| compound | symmetry | functional | volume [Å³ per atom] | lab value |
|---|---|---|---|---|
| BiAsTe3 | P21/m, #11 | r2SCAN+rVV10 | 32.8 | - |
| Ti15ScO32 | Amm2, #38 | r2SCAN+U | 11.6 | - |
| PbCd2HfO6 | P21/c | r2SCAN | 12.9 | - |
| NaLaTi2O6 | R3 | r2SCAN | 11.6 | - |
| Mo2MgO7 | P21/c, #14 | HSE06 | 16.2 | volume = 15.68 Å³/atom (diffraction) |
| Ta2Zr | P63/mmc, #194 | r2SCAN | 20.1 | - |
| Zr2GeIrTe2 | P-4m2 | PBEsol | 20.7 | - |
| OsIr2 | Cmcm | r2SCAN | 14.2 | - |